{"formula": "molybdenum sulfide selenide", "sg": "P-3m1, No. 164", "case": "at 600 K", "xc": "r²SCAN+rVV10", "median speed (heat carriers along the worst direction) [km/s]": 1.6, "median lifetime (heat carriers along the worst direction) [ps]": 54}
{"formula": "VF4", "sg": "P21/c", "xc": "PBEsol+U", "remark": "without LO-TO splitting", "top optical phonon [cm⁻¹]": 773}
{"formula": "Tm2Si2O7", "sg": "C2/m", "xc": "r²SCAN", "rms displacement along one axis at 0 K (Tm) [Å]": 0.030, "rms displacement along one axis at 0 K (Si) [Å]": 0.039, "rms displacement along one axis at 0 K (O) [Å]": 0.056}
{"formula": "Gd2CuO4", "sg": "Cmce", "xc": "r²SCAN and HSE06", "static permittivity": 16, "experiment": "Gd2CuO4 (I4/mmm): static permittivity 13.5 (single crystal, in the basal plane, 300 K, infrared reflectance)"}